Calculated properties

r2SCAN+rVV10 predicts that C5H6N2O2S in P-1, no. 2 has a calculated smallest valence-to-conduction band separation at the same k-point of 2.81 eV. HSE06 predicts that LiHAt in C2/m, no. 12 has a calculated smallest valence-to-conduction band separation at the same k-point of 4.97 eV, a calculated band-gap energy (incl. SOC) of 3.99 eV and a calculated smallest same-k valence-to-conduction gap with SOC of 4.02 eV. GW (G₀W₀@r2SCAN) gives LiScSiO4 in Pnma, no. 62 a calculated smallest valence-to-conduction band separation at the same k-point of 8.13 eV, a Z_VBM of 0.79 and a Z factor at the conduction band edge of 0.80. HSE06 predicts that Na2ZrSe3 in C2/m, no. 12 has a calculated smallest valence-to-conduction band separation at the same k-point of 2.29 eV, a calculated band-gap energy (incl. SOC) of 1.99 eV and a calculated smallest same-k valence-to-conduction gap with SOC of 2.26 eV. HSE06 predicts that Na2(SH)Br in P21/m, no. 11 has a calculated smallest valence-to-conduction band separation at the same k-point of 4.51 eV and a calculated band-gap energy (incl. SOC) of 4.49 eV. HSE06 gives Cu2AuF8 in C2/m, no. 12 a calculated smallest valence-to-conduction band separation at the same k-point of 0.69 eV and a calculated band-gap energy (incl. SOC) of 0.57 eV. HSE06 predicts that MgTeO4 in Pnc2 has a calculated smallest valence-to-conduction band separation at the same k-point of 3.33 eV, a calculated band-gap energy (incl. SOC) of 3.34 eV and a calculated smallest same-k valence-to-conduction gap with SOC of 3.34 eV. HSE06 predicts that K2NaPbF6 in P21/c, no. 14 has a calculated smallest valence-to-conduction band separation at the same k-point of 1.55 eV and a calculated band-gap energy (incl. SOC) of 1.31 eV. HSE06 predicts that CsKHgF6 in P3m1, no. 156 has a calculated smallest valence-to-conduction band separation at the same k-point of 2.57 eV and a calculated band-gap energy (incl. SOC) of 2.46 eV. HSE06 predicts that AcCrGeO6 in P-31c, no. 163 has a calculated smallest valence-to-conduction band separation at the same k-point of 2.37 eV and a calculated band-gap energy (incl. SOC) of 2.36 eV. GW (G₀W₀@r2SCAN) predicts that monoclinic zirconium dioxide has a calculated smallest valence-to-conduction band separation at the same k-point of 5.62 eV, a Z_VBM of 0.76, a Z factor at the conduction band edge of 0.81, a calculated band-gap energy (incl. SOC) of 5.58 eV and a calculated smallest same-k valence-to-conduction gap with SOC of 5.62 eV. In experiments on ZrO2 (P21/c), the smallest direct gap is 5.3 eV (monoclinic, electron energy loss spectroscopy) and the band gap is 5.5 eV. r2SCAN+rVV10 predicts that NpO2(NO3)2·3H2O in P-1, no. 2 has a calculated smallest valence-to-conduction band separation at the same k-point of 0.86 eV and a calculated band-gap energy (incl. SOC) of 0.56 eV.